DFT results

[r2SCAN] intermetallic MgHf2OsIr2 (P4/mmm): average volume per atom = 16.5 A^3/atom
[r2SCAN] YSc2Te3 (yttrium scandium telluride) (P63/mmc): average volume per atom = 26.9 A^3/atom
[r2SCAN+rVV10] KBaInBr4 (potassium barium indium bromide) (Cc): average volume per atom = 33.4 A^3/atom
[r2SCAN] RbNaMg2F6 (rubidium sodium magnesium fluoride) (Cmcm): average volume per atom = 12.6 A^3/atom
[r2SCAN+rVV10] NaLi4I5 (sodium lithium iodide) (Cmc21): average volume per atom = 33.9 A^3/atom
[r2SCAN+rVV10] CaEuSnCl6 (calcium europium tin chloride) (P3m1): average volume per atom = 26.3 A^3/atom
[r2SCAN+rVV10] intermetallic BaMg2Cd4 (I4/mmm): average volume per atom = 24.7 A^3/atom
[r2SCAN+rVV10] TlFeS2 (thallium iron sulfide) (I-4m2): average volume per atom = 22.2 A^3/atom [lab value: TlFeS2 (C2/m): volume = 23.69 Å³/atom (diffraction)]
[r2SCAN] intermetallic CsRbAu2Cd (Imm2): average volume per atom = 32.6 A^3/atom
[r2SCAN] CaMn2P2 (calcium manganese phosphide) (P-3m1): average volume per atom = 19.5 A^3/atom
[r2SCAN] WReSb (tungsten rhenium antimonide) (F-43m): average volume per atom = 19.4 A^3/atom
[r2SCAN] Li4TcO5 (I4/m): average volume per atom = 8.5 A^3/atom
[r2SCAN] intermetallic LaLuAu4Cd2 (P4/mmm): average volume per atom = 21.6 A^3/atom
[optB86b-vdW] Cu2Ba3S2F4 (I4/mmm): average volume per atom = 19.0 A^3/atom
[PBE] intermetallic PdIn2Sn2 (P4bm): average volume per atom = 24.5 A^3/atom
[r2SCAN+rVV10] SrSn2Se3 (strontium tin selenide) (P-3m1): average volume per atom = 28.4 A^3/atom